## monoclinic SnSeTe (space group C2/m), (110) slab, 7.6 Å film
DFT-PBEsol results
work function Φ: 4.83 eV

## tetragonal Ba8La (space group I4/mmm), (100) slab, 19.0 Å film
WC results
work function Φ: 0.61 eV

## rhombohedral Rh4NiSi2 (space group R-3m), germanium atom occupying a silicon lattice site (GeSi), 1 in 8
DFT-PBEsol results
substitution energy E_sub: 0.86 eV

## orthorhombic Pd3In (space group Pmmn), (100) slab, 4.6 Å film
mBEEF results
density of states within about 0.2 eV of the Fermi energy: 0.556 states/eV per atom

## tetragonal LaY2In (space group I-4m2), (100) slab, 7.1 Å film
DFT-HSE06 results
work function Φ: 3.05 eV

## trigonal BaMgAsH (space group P3m1)
GLLB-SC results
remark: doubtful
average electron effective mass: 0.31 mₑ

## trigonal ZnHfN2 (space group P3m1), (11-20) slab, 8.1 Å film
PET-OMat-S (machine-learned potential) results
specific surface energy: 1.52 J m⁻²

## rhombohedral Pb4SnS5 (space group R-3m), (11-20) slab, 4.2 Å film
DFT-r2SCAN results
calculated band gap: 1.78 eV
experiment: bulk Pb0.8Sn0.2S (alloy, Pnma): band gap 1.22 eV (295 K, diffuse reflectance)